DFT results

As measured, V3Ir (Pm-3n) has a volume of 13.70 Å³/atom (diffraction). A15 V$_3$Ir [Pm$\bar{3}$n] was studied in DFT-PBEsol, where its volume equals 13.2 A^3/atom. Within PET-OMat-S (machine-learned potential), ScRuCuSn [F$\bar{4}$3m] is found to have an aggregate compressional wave velocity V$_P$ of 4.513 km s⁻¹, a transverse elastic wave velocity in the polycrystal of 1.821 km s⁻¹ and a θ$_D$^el of 240.3 K. Within DFT-PBE, Tb$_6$Ni$_6$As$_{17}$ [I$\bar{4}$3m] is found to have a formation enthalpy of -0.62 eV per atom. Mg$_3$Ga$_2$O$_6$ [R3m] was studied in hybrid DFT (HSE06), where its formation enthalpy equals -2.33 eV per atom. PbCdSn2TeSe3 [Pmm2] was studied in MACE-MPA-0 (machine-learned potential), where its configurational energy (Pmmm ordering taken as zero) equals -4.030 meV per atom. Within DFT (r2SCAN), CrN [P6$_3$/mmc] is found to have a density of states within about 0.2 eV of the Fermi energy of 0.675 states/eV per atom. Fe$_2$KSe$_2$ [I4/mmm] was studied in revTPSS, where its density of states within about 0.2 eV of the Fermi energy equals 0.444 states/eV per atom, its degree of spin polarisation around E$_F$ equals 22.68 % and its max. atomic spin moment m$_s$ equals 2.814 μB. Within TPSS, wurtzite CdSe [P63mc] (+6.75% shear strain between [11-20] and [0001]) is found to have a strain-induced change in total energy of 5.230 meV per atom and a shearing stress of 0.830 GPa. In the lab, AgGaSe2 (I-42d) shows a volume of 24.42 Å³/atom (diffraction). Within MS-PBEl, AgGaSe$_2$ [R$\bar{3}$m] is found to have a volume of 24.4 A^3/atom. Ca$_3$HfTiO$_7$ [I4mm] was studied in hybrid DFT (HSE06), where its calculated VBM–CBM gap equals 3.25 eV. La$_3$Sn$_4$Ge$_2$ [C2/m] was studied in DFT (r2SCAN), where its density of states within about 0.2 eV of the Fermi energy equals 0.498 states/eV per atom, its modulus of rigidity (Hill average) equals 26.99 GPa, its Young's modulus E in the Hill approximation equals 70.24 GPa, its Poisson's ratio from the Hill-averaged bulk and shear moduli equals 0.301, its aggregate compressional wave velocity V$_P$ equals 3.725 km s⁻¹ and its transverse elastic wave velocity in the polycrystal equals 1.987 km s⁻¹. Within GW (G0W0 from r²SCAN), Cd2Hg2ZnSe3S2 [Cm] (+2% biaxial strain in the (100) plane) is found to have a calculated smallest direct gap of 0.848 eV. K$_2$MnCl$_4$Br$_2$ [I4/mmm] (ε = +2.4% along [001], all other strain components zero) was studied in DFT (LDA), where its average electron effective mass equals 0.69 m_e. SrGaSiH [P3m1] (+2.4% (10$\bar{1}$0) biaxial strain) was studied in PBE0, where its calculated smallest direct gap equals 2.253 eV, its strain-induced change in total energy equals 7.307 meV per atom and its mean in-plane stress (negative in compression) equals 2.583 GPa. Ge3SeTe2 [Pmmn] (+1% biaxial strain in the (100) plane) was studied in DFT (r2SCAN), where its calculated VBM–CBM gap equals 0.36 eV. In the lab, unstrained As4S3 (Pnma) shows a volume of 26.08 Å³/atom (diffraction). Within r²SCAN+D3(BJ), dimorphite (As$_4$S$_3$) (-1% (001) biaxial strain) is found to have a volume of 26.1 A^3/atom. WTiS$_4$ [Cm] was studied in vdW-DF-cx, where its density of states within about 0.2 eV of the Fermi energy equals 0.572 states/eV per atom. Mg$_2$P$_2$O$_7$ [P2$_1$/c] was studied in DFT (r2SCAN), where its formation enthalpy equals -2.83 eV per atom. Within DFT (r2SCAN), TcPdO4 [P21/c] (remark: doubtful: a missing or small moment may come from starting with too little spin, or none) is found to have a formation enthalpy of -1.14 eV per atom. In$_2$Tl$_2$Al$_3$Sb$_7$ [R3m] was studied in r²SCAN-L (remark: doubtful: it includes the strain energy of another functional's geometry), where its formation enthalpy equals -0.11 eV per atom. In$_4$GaP$_3$As$_2$ [Imm2] was studied in TASK, where its calculated smallest direct gap equals 1.220 eV. Within vdW-DF-cx, SrPdCu$_4$ [P$\bar{6}$m2] is found to have a density of states within about 0.2 eV of the Fermi energy of 0.279 states/eV per atom. Measurements on unstrained SiC (cubic, F-43m) find a smallest direct gap of 6.0 eV (300 K). Within GFN1-xTB (tight binding), 36H-SiC [P3m1] (+4.5% uniaxial strain parallel to [0001]) is found to have a calculated smallest direct gap of 2.903 eV. Within mTASK, CHN$_5$O$_3$ [Cc] (ε = -2.4% along [001], all other strain components zero) is found to have a calculated smallest direct gap of 4.338 eV. Within DFT-PBEsol, CaCu$_2$O$_2$ [I4$_1$/amd] is found to have a volume of 12.9 A^3/atom. When unstrained FeIr3 (chengdeite, Pm-3m) is measured, the density is 19.3 g/cm³ (X-ray density). Within DFT-PBEsol, FeIr$_3$ [Pm$\bar{3}$m] (+0.75% (111) biaxial strain) is found to have a D$_{calc}$ of 19.40 g/cc, an average nearest-neighbor distance ⟨d$_{NN}$⟩ of 2.665 Å, a distance from iron to the closest atom in its first coordination shell of 2.665 Å, a longest center-to-vertex distance in the Fe coordination polyhedron of 2.685 Å and a perpendicular strain ε$_⊥$ along the (111) normal of -0.340 %. Sn$_5$STe$_4$ [Imm2] (-1.5% (100) biaxial strain) was studied in revTPSS (remark: doubtful: the gap is so narrow that the bands may be crossed or inverted), where its calculated VBM–CBM gap equals 0.03 eV. HfZr$_6$In [Cmmm] (Cmmm configuration) was studied in DFT (r2SCAN), where its D$_{calc}$ equals 7.633 g/cc, its average nearest-neighbor distance ⟨d$_{NN}$⟩ equals 3.117 Å, its unit-cell parameter a equals 6.352 Å, its length of lattice vector b equals 19.01 Å and its lattice constant c equals 9.089 Å. Within DFT (r2SCAN), Sc$_2$GeTe [P$\bar{3}$m1] is found to have a formation enthalpy of -1.06 eV per atom. Nb$_5$AlC$_2$ [P$\bar{6}$m2] was studied in hybrid DFT (HSE06) (remark: doubtful: it includes the strain energy of another functional's geometry), where its formation enthalpy equals -0.52 eV per atom. C$_2$H$_7$N$_3$O$_2$ [P$\bar{1}$] (external pressure of 4 GPa) was studied in HISS, where its calculated VBM–CBM gap equals 5.44 eV. Na$_2$O [P4$_2$/mnm] was studied in hybrid DFT (HSE06), where its calculated VBM–CBM gap equals 2.43 eV.